Calculations on kappa-CoHf9Mo4 with DFT-r2SCAN yield a bulk modulus B_0 of 148 GPa.
With DFT-r2SCAN, we obtain for L21 AlPd2Sc a phonon-limited resistivity at 300 K along the most conductive direction (r2SCAN, with any spin-orbit correction) of 19.49 μΩ cm.
With DFT-r2SCAN, we obtain for BaLi2O4Pb (I-42m) a formation enthalpy of -1.90 eV atom⁻¹.
With DFT-r2SCAN, we obtain for AuBe5-type ZrNi5 (F-43m) a modulus of rigidity (G) of 98 GPa and a Young's modulus E of 251 GPa. Measurements on ZrNi5 (F-43m) find a Young's modulus of 250.2 GPa (polycrystal, film, nanoindentation).
With DFT-HSE06, we obtain for spinel ZnIn2O4 (Fd-3m) a calculated minimum direct band gap of 2.99 eV, a calculated E_g (with SOC) of 2.97 eV, a density of 6.71 g cm⁻³ and a decomposition energy (negative if stable) of 29 meV atom⁻¹.
With r2SCAN, harmonic, we obtain for LaNi2Al3 (P6/mmm) (element: Ni) a min ω_opt(Γ) (r2SCAN, < 0 if imaginary) of 113 cm^-1, a r2SCAN frequency of the highest-lying Γ phonon before the LO-TO correction of 424 cm^-1, an ω_min at cell-doubling q-points (r2SCAN, negative if imaginary) of 71 cm^-1, a r2SCAN imaginary soft-mode frequency (most negative value, 0 if none) of 0 cm^-1, a maximum phonon wavenumber at the r2SCAN level of 432 cm^-1 and a mean vibrational frequency from the r²SCAN functional of 194 cm^-1.
Calculations on Ta4W (I4/m) (species: O2) with r2SCAN+rVV10 yield a negative of the reaction energy for O2 uptake of 8.92 eV per molecule and a first-step O2 uptake by mass of 2.2 %.
Calculations on MgSn2O5 (Cmcm) with DD-r2SCANH with spin-orbit coupling yield a DD-r²SCANH direct–fundamental gap difference E_g,dir − E_g of 0.17 eV.